First-principles data

According to HSE, marcasite FeS2 (space group Pnnm) (under +2% of biaxial strain in the (001) plane) has a calculated maximum bandgap in the neighbourhood of the Fermi energy of 2.275 eV and a calculated energy gap between occupied and unoccupied states of 2.275 eV.

According to GGA-PBEsol, TiMoNi4 (space group C2/m, monoclinic) has a shortest nearest-neighbor distance of 2.511 angstrom.

According to BLYP, the (11-20) ZrWN2 surface (space group P-6m2, hexagonal) (5.5 Å film) has a work function of 2.99 eV.

At the r²SCAN level, the (0001) Au2Cu surface (space group P-3m1, trigonal) (6.7 Å film) (remark: doubtful) shows a density of electronic states g(E) within roughly 0.2 eV on either side of the Fermi level of 0.306 states/eV per atom.

According to r²SCAN, a neutral Li interstitial (Li_i) in Li4RhH4 (space group I4/m, tetragonal) (36-atom cell, from the pure elements) (remark: doubtful: it includes the strain energy of another functional's geometry) has a defect formation enthalpy ΔH_f of 1.70 eV.

According to r²SCAN, Al4C2Si (space group R-3m, rhombohedral) (remark: doubtful: it includes the strain energy of another functional's geometry) has an E_form of -0.05 eV per atom.

At the HSE06@PBE level, a two-dimensional crystal of orthorhombic germanium selenide (4 layers) shows a calculated minimum direct band gap of 1.384 eV. Experiment gives GeSe (Pnma) a smallest direct gap of 1.52 eV (nanostructure, 4 layers, diffuse reflectance).

At the GGA-PBEsol level, a sheet of SnGeCr2Te6 (remark: doubtful) shows an EA of 4.77 eV.

According to r²SCAN, a neutral vacancy on the Sc sublattice (V_Sc) (site 3 of 3) in YSc3InN5 (space group Imm2, orthorhombic) (30-atom cell, from the pure elements) (remark: doubtful: it includes the strain energy of another functional's geometry) has a defect formation enthalpy ΔH_f of 9.50 eV.

At the SevenNet-l3i5 (machine-learned potential) level, the (010) PtNiGe2 surface (space group P2_1/m, monoclinic) (5.5 Å film) shows a surface energy per unit area of 0.96 J/m2.

At the GGA-PBEsol level, a neutral Se-on-Te antisite (Se_Te) in a sheet of ordered GaTe0.5Se0.5 (36-atom cell, from the pure elements) (remark: doubtful: it includes the strain energy of another functional's geometry) shows a defect formation enthalpy ΔH_f of -0.52 eV.

At the r²SCAN level, the (110) indium antimonide-I surface (6.9 Å film) shows an EA of 4.35 eV. In the lab, it shows an electron affinity of 4.59 eV (single crystal, (110) face, photoelectric threshold minus gap).

At the PBE+D3(BJ) level, a neutral Ge-on-Sn antisite (Ge_Sn) in ordered Sn0.5Ge0.5O2 (space group Cmmm, orthorhombic) (24-atom cell, from the pure elements) (remark: doubtful: it includes the strain energy of another functional's geometry) shows a defect formation enthalpy ΔH_f of -0.43 eV.

According to PBE+D3, the (10-10) SiAl2 surface (space group P-3m1, trigonal) (12.3 Å film) has a density of electronic states g(E) within roughly 0.2 eV on either side of the Fermi level of 0.457 states/eV per atom.

At the GGA-PBEsol level, Ba4Bi3 (space group I-43d, cubic) (remark: doubtful) shows a density of electronic states g(E) within roughly 0.4 eV on either side of the Fermi level of 0.610 states/eV per atom.

According to PET-OMAD-S (machine-learned potential), the (111) fcc platinum surface (20.5 Å film) has a surface energy per unit area of 1.59 J/m2. When Pt (Fm-3m) is measured, the mean surface energy is 2.28 J/m² (solid at melting point).

According to HSE06@PBE, a neutral vacancy on the Si sublattice (V_Si) in thortveitite-type indium disilicate (33-atom cell) has a calculated energy gap between occupied and unoccupied states of 1.211 eV and a highest spin moment of any atom of 0.626 μ_B.

According to PBE+U, ilmenite-type MgGeO3 (space group R-3) has a volume per atom of 10.3 Å³ per atom. Experimentally, it has a volume of 9.67 Å³/atom (diffraction).

At the DFT-LDA level, a (111) slab of cerium trialuminide (about 10 Å thick, with Y for the outermost Ce) shows a density of electronic states g(E) within roughly 0.2 eV on either side of the Fermi level of 1.033 states/eV per atom.

At the GGA-PBE level, the (11-20) Co2NiSi6 surface (space group P-3m1, trigonal) (7.6 Å film) shows a density of electronic states g(E) within roughly 0.2 eV on either side of the Fermi level of 0.549 states/eV per atom.

According to GGA-PBEsol, the (001) B1 yttrium nitride surface (12.1 Å film) has an ionization potential (IP) of 3.27 eV.

According to WC, LaScTa2O8 (space group C222, orthorhombic) has a volume per atom of 14.8 Å³ per atom.

According to GGA-PBEsol, a neutral vacancy on the Cd sublattice (V_Cd) in cadmium titanate (space group Imma, orthorhombic) (40-atom cell, from the pure elements) has a defect formation enthalpy ΔH_f of 4.45 eV.

At the optB88-vdW level, a neutral Hg-on-Se antisite in zinc-blende HgSe (space group F-43m) (32-atom cell, Hg-rich) shows a defect formation enthalpy ΔH_f of 1.41 eV.

According to r²SCAN, TaVC2 (space group P4/mmm, tetragonal) has a volume per atom of 10.2 Å³ per atom.

At the PBE0@PBE level, alumina (space group R3m, rhombohedral) shows a calculated energy gap of 6.75 eV. Measurements on Al2O3 (phase not stated) find a band gap of 9.2 eV.

According to RPBE, a neutral Si-on-Ge antisite (Si_Ge) (site 1 of 3) in ordered Ge0.75Si0.25 (space group R-3m, rhombohedral) (72-atom cell, Si-rich) (remark: doubtful: it includes the strain energy of another functional's geometry) has a defect formation enthalpy ΔH_f of 0.00 eV.

At the PBE0@PBE level, BiSi2NbO8 (space group I-4m2, tetragonal) shows a calculated minimum direct band gap of 3.252 eV.

At the rev-vdW-DF2 level, Pb3GeSe4 (space group I4/mmm, tetragonal) shows a calculated energy gap of 0.19 eV.

At the GGA-PBEsol level, In6P3Sb2As (space group P31m, trigonal) shows a volume per atom of 28.7 Å³ per atom.

At the PET-OMat-S (machine-learned potential) level, WSiC2 (space group R3m, rhombohedral) (remark: without LO-TO splitting) shows a highest Γ-point phonon frequency of 782 cm^-1.

At the vdW-DF level, Cl at the Se position (Cl_Se) in HfZrS2Se2 (space group P-3m1, trigonal) (1 in 8) (remark: doubtful: it includes the strain energy of another functional's geometry) shows a substitutional energy of -0.41 eV.